- Mg2NaKAs2 (space group No. 99): PBEsol lattice constant a 4.455 Å, lattice constant c 7.462 Å, density 2.921 g/cm³, mean distance to the nearest neighbour 2.886 Å, shortest distance from Mg to its first shell of neighbours 2.697 Å, longest distance from Mg to its first shell of neighbours 2.699 Å
- Pb2FeTaO6 (space group P4/mmm): PBEsol (remark: not the ground state) lattice constant a 3.943 Å, lattice constant c 8.025 Å, density 9.943 g/cm³, mean distance to the nearest neighbour 2.105 Å, shortest distance from Pb to its first shell of neighbours 2.630 Å, longest distance from Pb to its first shell of neighbours 3.009 Å
- ordered Ge0.5Si0.5O2 (space group No. 164): PBE lattice constant a 5.441 Å, lattice constant c 9.000 Å, density 2.370 g/cm³, mean distance to the nearest neighbour 1.661 Å
- Bi4MnFe7O18 (space group P1): PBE+U lattice constant a 6.097 Å, lattice constant b 8.105 Å, lattice constant c 8.647 Å
- Co3Ti3GeSi2 (space group No. 189), +1% uniaxial strain along [1-100]: PBE lattice constant a 6.089 Å, lattice constant c 3.758 Å, density 6.219 g/cm³, mean distance to the nearest neighbour 2.420 Å, shortest distance from Ge to its first shell of neighbours 2.410 Å, longest distance from Ge to its first shell of neighbours 2.677 Å
- Lu3Sb3V2O14 (space group No. 5): PBE+U lattice constant a 12.30 Å, lattice constant b 7.332 Å, lattice constant c 7.189 Å, β of the conventional cell 123.2 °
- GaMnCu2Se4 (space group No. 82), +1.6% biaxial strain in the (001) plane: PBE lattice constant a 5.722 Å, lattice constant c 11.13 Å, density 5.174 g/cm³, mean distance to the nearest neighbour 2.442 Å, shortest distance from Cu to its first shell of neighbours 2.428 Å, longest distance from Cu to its first shell of neighbours 2.440 Å
- W2O3S3 (space group No. 65): PBEsol lattice constant a 8.471 Å, lattice constant b 9.336 Å, lattice constant c 3.788 Å, density 5.674 g/cm³, mean distance to the nearest neighbour 2.063 Å
- BaSrTi2O6 (space group Amm2): PBEsol lattice constant a 3.924 Å, lattice constant b 7.857 Å, lattice constant c 7.942 Å, density 5.652 g/cm³, mean distance to the nearest neighbour 2.081 Å
- Zn2CdMgTe4 (space group No. 8): PBE lattice constant a 14.91 Å, lattice constant b 4.495 Å, lattice constant c 7.834 Å, density 4.994 g/cm³, mean distance to the nearest neighbour 2.718 Å, β of the conventional cell 99.83 °
- paraelectric NbLiO3, at 3 GPa: PBEsol lattice constant a 5.151 Å, lattice constant c 13.57 Å, density 4.726 g/cm³, mean distance to the nearest neighbour 1.945 Å, shortest distance from O to its first shell of neighbours 1.938 Å, longest distance from O to its first shell of neighbours 1.974 Å; vs lab value: NbLiO3 (R-3c) at ambient pressure: a = 5.138, c = 13.499 Å (diffraction); NbLiO3 (R3c) at ambient pressure: density 4.7 g/cm³ (single crystal, Li-deficient)
- WS2 (space group P63/mmc): PBE+D3(BJ) lattice constant a 3.154 Å, lattice constant c 12.14 Å, density 7.873 g/cm³, mean distance to the nearest neighbour 2.407 Å, shortest distance from W to its first shell of neighbours 2.407 Å, longest distance from W to its first shell of neighbours 2.407 Å; vs lab value: a = 3.16, c = 12.3 Å (C7), density 7.51 g/cm³
- antifluorite Rb2Se (space group Fm-3m): PBEsol lattice constant a 7.956 Å, density 3.296 g/cm³, mean distance to the nearest neighbour 3.445 Å; vs lab value: a = 8.01 Å (cubic), density 3.22 g/cm³ (cubic, 298 K)
- ZrNi2SrO6 (space group No. 123), at 12 GPa: PBEsol lattice constant a 3.597 Å, lattice constant c 7.465 Å, density 6.744 g/cm³, mean distance to the nearest neighbour 1.960 Å, mean distance from the Ni site to its 6 nearest neighbours 1.840 Å
- Ti2HfN2O (space group No. 107), -4.5% biaxial strain in the (001) plane: LDA lattice constant a 2.911 Å, lattice constant c 13.30 Å, density 9.381 g/cm³, mean distance to the nearest neighbour 2.052 Å, shortest distance from O to its first shell of neighbours 2.070 Å, longest distance from O to its first shell of neighbours 2.337 Å
- NiHfSi2 (space group No. 25): PBEsol lattice constant a 3.724 Å, lattice constant b 12.76 Å, lattice constant c 4.875 Å, density 8.412 g/cm³, mean distance to the nearest neighbour 2.432 Å
- BiCoSb (space group No. 14): PBE lattice constant a 6.686 Å, lattice constant b 6.548 Å, lattice constant c 6.721 Å, β of the conventional cell 116.8 °
- AlH3 (space group Pnnm), -1.5% biaxial strain in the (010) plane: PBEsol lattice constant a 5.344 Å, lattice constant b 7.414 Å, lattice constant c 5.665 Å, density 1.332 g/cm³, mean distance to the nearest neighbour 1.703 Å, shortest distance from Al to its first shell of neighbours 1.677 Å; vs lab value: AlH3 (Pnnm): a = 5.381, b = 7.356, c = 5.775 Å (synchrotron X-ray powder diffraction, on the paper's own axes); unstrained AlH3 (R-3c): density 1.48 g/cm³
- TiMgO3 (space group No. 140): PBE lattice constant a 5.313 Å, lattice constant c 7.534 Å, density 3.753 g/cm³, mean distance to the nearest neighbour 1.998 Å; vs lab value: TiMgO3 (hexagonal, R-3): density 3.85 g/cm³ (298 K)
- SnPb4S2Te3 (space group No. 12), -0.5% biaxial strain in the (001) plane: PBEsol lattice constant a 13.76 Å, lattice constant b 6.205 Å, lattice constant c 9.783 Å, density 7.806 g/cm³, mean distance to the nearest neighbour 2.980 Å, shortest distance from Te to its first shell of neighbours 3.102 Å
- ReMoO6 (space group Cmmm), +1.5% biaxial strain in the (100) plane: PBE lattice constant a 7.359 Å, lattice constant b 13.01 Å, lattice constant c 7.703 Å, density 5.107 g/cm³, mean distance to the nearest neighbour 1.897 Å, shortest distance from Mo to its first shell of neighbours 1.893 Å
- Cu2Sc (space group No. 139): r2SCAN lattice constant a 3.272 Å, lattice constant c 8.346 Å, density 6.394 g/cm³, mean distance to the nearest neighbour 2.659 Å
- Sn2In2Cu (space group No. 15), +0.5% biaxial strain in the (100) plane: PBEsol lattice constant a 6.382 Å, lattice constant b 11.55 Å, lattice constant c 6.251 Å, density 7.652 g/cm³, mean distance to the nearest neighbour 2.720 Å, shortest distance from Sn to its first shell of neighbours 2.701 Å
- CuAu-ordered Ga0.5In0.5P (space group No. 115), +1.6% biaxial strain in the (001) plane: PBEsol lattice constant a 4.052 Å, lattice constant c 5.598 Å, density 4.453 g/cm³, mean distance to the nearest neighbour 2.431 Å, shortest distance from P to its first shell of neighbours 2.397 Å, longest distance from P to its first shell of neighbours 2.532 Å
- Li4SrCTe (space group No. 160), at 9 GPa: PBE lattice constant a 4.003 Å, lattice constant c 22.66 Å, density 4.040 g/cm³, mean distance to the nearest neighbour 2.326 Å, shortest distance from Sr to its first shell of neighbours 2.597 Å, longest distance from Sr to its first shell of neighbours 3.244 Å
- MnSr2P2O8 (space group No. 12): PBE+U lattice constant a 11.77 Å, lattice constant b 5.287 Å, lattice constant c 6.607 Å, β of the conventional cell 106.0 °
- CoF2 (space group P42/mnm): PBEsol lattice constant a 4.644 Å, lattice constant c 3.153 Å, density 4.734 g/cm³, mean distance to the nearest neighbour 1.986 Å; vs lab value: a = 4.69, c = 3.19 Å (rutile), density 4.46 g/cm³ (298 K)
- ordered Ga0.5Al0.5P (space group No. 31): PBEsol lattice constant a 3.858 Å, lattice constant b 7.715 Å, lattice constant c 5.453 Å, density 3.247 g/cm³, mean distance to the nearest neighbour 2.359 Å, shortest distance from Al to its first shell of neighbours 2.364 Å
- Nb9Co4Si (space group I4/mcm): PBE lattice constant a 13.17 Å, lattice constant c 5.032 Å
- tetragonal SiS2 (space group I-42d): PBE lattice constant a 5.640 Å, lattice constant c 8.717 Å, density 2.209 g/cm³, mean distance to the nearest neighbour 2.152 Å, shortest distance from S to its first shell of neighbours 2.152 Å, longest distance from S to its first shell of neighbours 2.152 Å; vs lab value: a = 5.42, c = 8.718 Å (X-ray diffraction); SiS2 (Ibam): density 2 g/cm³
- Ba2TiPbO6 (space group P4/mmm): PBE lattice constant a 4.194 Å, lattice constant c 8.339 Å, density 7.082 g/cm³, mean distance to the nearest neighbour 2.200 Å
- Al4GaN5 (space group R3m), +0.8% biaxial strain in the (0001) plane: PBEsol lattice constant a 3.137 Å, lattice constant c 38.00 Å, density 3.809 g/cm³, mean distance to the nearest neighbour 1.901 Å, shortest distance from Ga to its first shell of neighbours 1.934 Å, longest distance from Ga to its first shell of neighbours 1.957 Å